Computed values

Q: What does HSE06 give for a 2D sheet of ordered ZrS₀.₅Se₁.₅?
A: The calculated band gap is 1.41 eV.

Q: What does HSE06@PBE give for Al6N5As (R32) (at 4.5 GPa)?
A: The calculated band gap is 1.52 eV.

Q: What does HSE06 give for Ga₂ZrWO₈ (Amm2)?
A: The calculated band gap is 4.86 eV.

Q: What does HSE06@PBE give for defect chalcopyrite zinc indium telluride (+0.8% biaxial strain parallel to (001))?
A: The calculated band gap is 1.43 eV.
In experiments on unstrained ZnIn2Te4 (I-4), the band gap is 1.4 eV (roughly, a direct gap, at an unstated temperature, by optical absorption).

Task: estimate the PBEsol result for HfGeSi₂O₈ (Pmmm).
Answer: calculated band gap 1.58 eV

Task: estimate the PBE+D3(BJ) result for NaOH (caustic soda) (P2₁/m).
Answer: calculated band gap 3.42 eV

Q: What does rSCAN give for Ga₂AlPAs₂ (Imm2)?
A: The calculated band gap is 1.52 eV.

Task: estimate the PW91 result for CrN (chromium(III) nitride) (I4/mmm) (-2.4% biaxial strain parallel to (001)).
Answer: calculated band gap 0.00 eV

Task: estimate the PBE0@PBE result for ordered Sn₀.₅Si₀.₂₅Ge₀.₂₅O₂ (Pmmm) (+2% biaxial strain parallel to (001)).
Answer: calculated band gap 3.26 eV

Q: What does r2SCAN give for ordered Zr₀.₂₅Ti₀.₇₅Si₂ (Amm2) (+0.75% uniaxial deformation along [100])?
A: The calculated band gap is 0.00 eV.

Q: What does PBEsol give for CaNaO₂ (P4/mmm)?
A: The calculated band gap is 0.00 eV.

Q: What does r2SCAN give for Zr2InN (P63/mmc)?
A: The calculated band gap is 0.00 eV.

Task: estimate the PBEsol result for CsKPdBr₄ (Pmmm) (under +6.75% shear between [100] and [010]).
Answer: calculated band gap 1.26 eV

Q: What does PBE give for Ti2Ru4PtAl3 (R3m) (-1.5% uniaxial strain along [0001])?
A: The calculated band gap is 0.00 eV.

Q: What does LDA give for ordered Cd₁.₅Mg₀.₅SnO₃ (P4mm)?
A: The calculated band gap is 0.00 eV.

Q: What does GW (G0W0@PBE) give for ZrSSe (P3m1)?
A: The calculated band gap is 0.80 eV.
Measurements on ZrSSe (P-3m1) find a band gap of 1.46 eV (single crystal, n-type, approximate).

Q: What does PBE give for VMoGe4 (P21/m) (-1% uniaxial strain along [100])?
A: The calculated band gap is 0.00 eV.

Task: estimate the PBEsol result for zinc-blende cadmium monoxide (-1% biaxial strain parallel to (110)).
Answer: calculated band gap 0.00 eV
In experiments on CdO (Fm-3m), the optical gap is 2.3 eV (undoped).

Q: What does PBE0@PBE give for LiBiSeTe (Pmn2₁)?
A: The calculated band gap is 1.81 eV.

Task: estimate the HSEsol result for cubic strontium difluoride.
Answer: calculated band gap 8.99 eV

Task: estimate the PBE0@PBE result for In₃P₂As (Cc) (+0.5% uniaxial deformation along [001]).
Answer: calculated band gap 1.57 eV

Task: estimate the PBE result for LiBiPb₂O₆ (R3) (-1.5% biaxial strain parallel to (0001)).
Answer: calculated band gap 0.80 eV

Q: What does HSE06@PBE give for Sb₂Te₃ (diantimony tritelluride) (Pnma) (-2.4% uniaxial deformation along [001]) (remark: doubtful: the k-points may have missed a band edge, or a crossing of bands)?
A: The calculated band gap is 0.60 eV.
Measurements on unstrained Sb2Te3 (rhombohedral, R-3m) find a band gap of 0.3 eV.

Q: What does GFN1-xTB (tight binding) give for As₂ScB₃N₆ (P3m1)?
A: The calculated band gap is 0.00 eV.